Simulation summary

SrZrPd<sub>2</sub>Bi<sub>2</sub> (space group R3m, #160), ε_[1-100] = +1%, uniaxial | PET-OMAD-S (machine-learned potential) | atomic volume: 24.8 Å³ per atom
Ta (space group Im-3m), at 1.5 GPa | DFT-PBEsol | atomic volume: 17.6 Å³ per atom [lab value: Ta (Im-3m) at ambient pressure: volume = 18.01 Å³/atom (diffraction)]
InGaAlP<sub>3</sub> (space group Cm, #8), +0.75% (100) biaxial strain | DFT-PBE | atomic volume: 22.8 Å³ per atom
Fe<sub>5</sub>Pt<sub>3</sub>Ni<sub>2</sub> (space group P4/mmm, #123), ε_[100] = -0.75%, uniaxial | PET-OMat-S (machine-learned potential) | atomic volume: 12.7 Å³ per atom
niobium(III) nitride (NbN) (space group P6<sub>3</sub>mc, #186) | DFT-PBEsol | atomic volume: 12.8 Å³ per atom [lab value: NbN (Fm-3m): volume = 10.52 Å³/atom (diffraction)]
Zn<sub>5</sub>S<sub>4</sub>Se (space group I-4m2, #119), +1.2% (001) biaxial strain | PET-OMat-S (machine-learned potential) | atomic volume: 21.1 Å³ per atom
zinc blende gallium mononitride | DFT-PBE | atomic volume: 11.8 Å³ per atom [lab value: GaN (P63mc): volume = 11.52 Å³/atom (diffraction)]
HfSiN2O (space group Cc) | DFT-PBEsol | atomic volume: 15.1 Å³ per atom
wolframite-type MgWO4 (space group P2/c), -2% biaxial strain in the (010) plane | DFT-PBEsol | atomic volume: 10.7 Å³ per atom [lab value: unstrained MgWO4 (P2/c): volume = 11.00 Å³/atom (diffraction)]
ReMo<sub>2</sub>NbS<sub>8</sub> (space group #156), +3% equibiaxial strain in (0001) | rev-vdW-DF2 | atomic volume: 19.0 Å³ per atom
Be2SnSiN4 (space group I-4) | DFT (LDA) | atomic volume: 9.4 Å³ per atom
TiNb<sub>2</sub>N<sub>3</sub> (space group C2/m, #12), -1.2% (001) biaxial strain | DFT-PBE | atomic volume: 10.3 Å³ per atom
K<sub>2</sub>TaNbO<sub>6</sub> (space group Amm2, #38), +1.5% (001) biaxial strain | PET-MAD-S 1.6 (machine-learned potential) | atomic volume: 13.1 Å³ per atom
rock-salt TiC (space group Fm-3m), -0.75% biaxial strain in the (001) plane | DFT-PBE | atomic volume: 10.1 Å³ per atom [lab value: unstrained TiC (Fm-3m): volume = 10.13 Å³/atom (diffraction)]
Ga2NP (space group P-4m2) | DFT-PBE | atomic volume: 15.9 Å³ per atom
zinc blende gallium monophosphide (space group F-43m, #216), -2% (001) biaxial strain | DFT-PBE | atomic volume: 20.3 Å³ per atom [lab value: unstrained GaP (F-43m): volume = 20.24 Å³/atom (diffraction)]
cubic perovskite lead metastannate | PET-OMAD-S (machine-learned potential) | atomic volume: 13.5 Å³ per atom [lab value: PbSnO3 (Fd-3m): volume = 15.39 Å³/atom (diffraction)]
In2PSb (space group R3m) | DFT-PBE | atomic volume: 31.3 Å³ per atom
bcc gold | optB88-vdW | atomic volume: 18.1 Å³ per atom [lab value: Au (Fm-3m): volume = 16.88 Å³/atom (293 K, diffraction)]
WMoS<sub>2</sub>Se<sub>2</sub> (space group P-6m2, #187), +2% (0001) biaxial strain | PET-OMat-S+D3(BJ) (machine-learned potential) | atomic volume: 19.2 Å³ per atom
NbCrCN (space group P3m1) | DFT-PBEsol | atomic volume: 9.5 Å³ per atom
Mg2TiSiO6 (space group R3) | MACE-MPA-0 (machine-learned potential) | atomic volume: 9.8 Å³ per atom
WMoO<sub>6</sub> (space group Pmm2, #25), -2% (010) biaxial strain | PET-OMat-S (machine-learned potential) | atomic volume: 13.8 Å³ per atom
AgPt<sub>3</sub>B (space group P6/mmm, #191) | DFT-PBEsol | atomic volume: 14.3 Å³ per atom